When triclinic InPS₂Se₂ (P1) is calculated with PBEsol+D3 (remark: doubtful: it includes the strain energy of another functional's geometry), the enthalpy of formation is -0.36 eV per atom.
When rhombohedral BaSr₂Sc₄O₉ (R3̄m) is calculated with SevenNet-0 (machine-learned potential), the enthalpy of formation is -3.28 eV per atom.
When triclinic ScZn₂SbS₃O₃ (P1) is calculated with DFT-LDA (remark: doubtful: it includes the strain energy of another functional's geometry), the enthalpy of formation is -1.47 eV per atom.
We ran BEEF-vdW on γ-titanium aluminide and found that its enthalpy of formation is -0.42 eV per atom. Experiment gives it a formation enthalpy of -72.7 kJ/mol.
When tetragonal Au₂AgSn (P4/mmm) is calculated with vdW-DF3-opt2, the enthalpy of formation is -0.09 eV per atom.
We ran MACE-MPA-0 (machine-learned potential) on rhombohedral Hf₃CN (R3m) and found that its enthalpy of formation is -1.19 eV per atom.
When tetragonal CaMgAu₂Si (I4̄m2) is calculated with r2SCAN+SOC (remark: doubtful: it includes the strain energy of another functional's geometry), the enthalpy of formation is -0.58 eV per atom.
When Cs4Au3Ag (Pmm2) is calculated with MACE-MPA-0 (machine-learned potential), the enthalpy of formation is -0.25 eV per atom.
We ran r2SCAN+rVV10+SOC on Sr2PdZn (R3m) and found that its enthalpy of formation is -0.45 eV per atom.
We ran PET-OMAD-S (machine-learned potential) on rhombohedral Pb₃MgSnTe₅ (R3m) and found that its enthalpy of formation is -0.44 eV per atom.
We ran OFR2 on cubic Ti₂NbAu (Fm3̄m) and found that its enthalpy of formation is -0.24 eV per atom.
When CsCdBiBr6 (P312) is calculated with SevenNet-0 (machine-learned potential), the enthalpy of formation is -1.19 eV per atom.
We ran WC on monoclinic Ag₂PbCl₄ (C2/m) and found that its enthalpy of formation is -0.80 eV per atom.
We ran r²SCAN on BaAg2SnS2Se2 (C2) and found that its enthalpy of formation is -0.91 eV per atom.
When monoclinic Ca₄TeSI₂ (P2/m) is calculated with PBEsol+D3(BJ) (remark: doubtful: it includes the strain energy of another functional's geometry), the enthalpy of formation is -1.71 eV per atom.
We ran r²SCAN on tetragonal SrAuZn₂Ge (I4mm) and found that its enthalpy of formation is -0.53 eV per atom.
When hexagonal gold cyanide (AuCN) (P6mm) is calculated with SevenNet-l3i5+D3(BJ) (machine-learned potential), the enthalpy of formation is 0.38 eV per atom.
When K2SnNbO6 (Fm-3m) is calculated with HSE (remark: doubtful: it includes the strain energy of another functional's geometry), the enthalpy of formation is -1.94 eV per atom.
When orthorhombic VB₄ (Immm) is calculated with HSE, the enthalpy of formation is -0.33 eV per atom.
When triclinic CaMgTl₂BrCl₅ (P1) is calculated with MACE-MPA-0 (machine-learned potential), the enthalpy of formation is -1.76 eV per atom.
When orthorhombic TiWGe₂Si₂ (F222) is calculated with r2SCAN+SOC, the enthalpy of formation is -0.21 eV per atom.
We ran DFT-LDA on tetragonal AgAl₃Sb₂Te₂ (P4̄m2) (remark: doubtful: it includes the strain energy of another functional's geometry) and found that its enthalpy of formation is -0.19 eV per atom.
We ran r2SCAN+rVV10 on cubic Ni₂CuAl (Fm3̄m) and found that its enthalpy of formation is -0.36 eV per atom. As measured, Ni2CuAl (alloy, Pm-3m) has a formation enthalpy of -155.6 kJ/mol (high-temperature direct reaction calorimetry).
When monoclinic ZnInGaHfN₄ (Pm) is calculated with GGA-PBEsol (remark: doubtful: two programs disagree under PBEsol), the enthalpy of formation is -0.54 eV per atom.